DFT results

Task: estimate the PBEsol+D3(BJ) result for AuZn2Ga (P4/mmm).
Answer: volume 14.9 Å³ per atom

Task: estimate the DFT (r2SCAN) result for Ba2Si3O8 (P2_1) (+1.5% biaxial strain in the (001) plane).
Answer: energy relative to the unstrained cell 2.258 meV/atom and mean in-plane stress, positive in tension 1.524 GPa

Q: What does MACE-MPA-0 (machine-learned potential) give for Mo4CrMn3 (P4/mmm) (+3% biaxial strain in the (001) plane)?
A: The energy relative to the unstrained cell is 23.27 meV/atom and the mean in-plane stress, positive in tension is 8.786 GPa.

Q: What does hybrid DFT (HSE06) give for Mg2V2O7 (P-1) (+1.5% biaxial strain in the (001) plane)?
A: The theoretical smallest direct gap is 4.509 eV, the energy relative to the unstrained cell is 2.630 meV/atom and the mean in-plane stress, positive in tension is 2.083 GPa.

Task: estimate the r²SCAN+rVV10 result for NbNi2 (I4/mmm).
Answer: volume 12.9 Å³ per atom

Task: estimate the DFT-PBEsol result for MgZn5Se6 (P3m1).
Answer: lowest optical phonon at the zone centre (negative if imaginary) 31.46 cm⁻¹, mean electronic relative permittivity 6.931 and long-wavelength refractive index (mean over directions) 2.633

Task: estimate the DFT (r2SCAN) result for TaNbSi3C5 (P3m1).
Answer: volume 11.9 Å³ per atom

Task: estimate the TASK result for AgAlGeS4 (I-4) (+2% uniaxial strain along [001]).
Answer: onset of strong absorption (10 per μm) 3.300 eV, reflectance at 589 nm 16.51 %, refractive index at 589 nm 2.369, extinction coefficient at 589 nm 0.000, refractive index at 193 nm 2.643 and extinction coefficient at 193 nm 1.386

Task: estimate the DFT-PBEsol result for TiIr (P4/mmm) (+1.6% uniaxial strain along [110], other dimensions held).
Answer: density of states within about 0.2 eV of the Fermi level 0.987 states/eV per atom, mean Fermi velocity 4.215 10⁵ m/s, energy relative to the unstrained cell 3.168 meV/atom and uniaxial stress, positive in tension 5.271 GPa

Q: What does PBEsol+U give for CaPd3B (Pm-3m)?
A: The volume is 15.3 Å³ per atom.

Task: estimate the DFT (r2SCAN) result for Sr2ZrTaO6 (Fm-3m).
Answer: density 6.597 g/cm³, mean distance to the nearest neighbour 2.187 Å, lattice constant a 8.179 Å and mean distance from the Ta site to its 6 nearest neighbours 2.000 Å

Task: estimate the hybrid DFT (HSE06) result for Li2CrBr4 (C2/m).
Answer: mean distance from the Br site to its first shell of neighbours 2.745 Å

Q: What does hybrid DFT (HSE06) give for PdAl6 (P4/mmm)?
A: The density of states within about 0.2 eV of the Fermi level is 0.305 states/eV per atom.

Q: What does MACE-MPA-0 (machine-learned potential) give for Mg2Ga2O5 (P6_3/mmc)?
A: The bulk modulus is 149 GPa.

Task: estimate the DFT (r2SCAN) result for Sr2CrTaO6 (P4/mcc) (remark: not the ground state).
Answer: mean electron mass 0.63 electron masses

Q: What does DFT (r2SCAN) give for Y2Ru3RhB4C2 (C222)?
A: The density is 7.296 g/cm³, the mean distance to the nearest neighbour is 1.920 Å, the lattice constant a is 5.204 Å, the lattice constant b is 10.93 Å, the lattice constant c is 5.212 Å and the mean distance from the Ru site to its 4 nearest neighbours is 2.223 Å.

Task: estimate the HSE06+D3 result for C8H7BrO2 (P-1).
Answer: lattice constant a 7.092 Å, lattice constant b 7.836 Å, lattice constant c 7.833 Å, density 1.833 g/cm³ and mean distance to the nearest neighbour 1.185 Å
When it is measured, a = 7.11, b = 7.747, c = 7.835 Å (single crystal, 173 K, single-crystal X-ray diffraction, on the paper's own axes).

Task: estimate the DFT (LDA) result for V6Zn2N (P4/mmm) (remark: doubtful: it includes the strain energy of another functional's geometry).
Answer: energy of formation -0.50 eV per atom

Q: What does DFT (LDA) give for CdZrF6 (R-3)?
A: The theoretical smallest direct gap is 6.085 eV.

Task: estimate the MACE-MPA-0+D3(BJ) (machine-learned potential) result for SnW2O8 (P-3m1).
Answer: volume 17.1 Å³ per atom

Task: estimate the HSE06+D3 result for GaSCl (Amm2) (+0.75% biaxial strain in the (001) plane).
Answer: volume 28.5 Å³ per atom

Task: estimate the MACE-MPA-0+D3(BJ) (machine-learned potential) result for BiAlO3 (R-3c).
Answer: energy of formation -2.32 eV per atom

Q: What does PET-OMat-S+D3(BJ) (machine-learned potential) give for C3S8 (P-1) (at 1.5 GPa)?
A: The lowest optical phonon at the zone centre (negative if imaginary) is 43.36 cm⁻¹.

Task: estimate the DFT (r2SCAN) result for InB3P3As (Cm).
Answer: lattice constant a 12.99 Å, lattice constant b 3.441 Å, lattice constant c 6.138 Å, density 4.243 g/cm³, mean distance to the nearest neighbour 2.070 Å and β of the conventional cell 116.0 °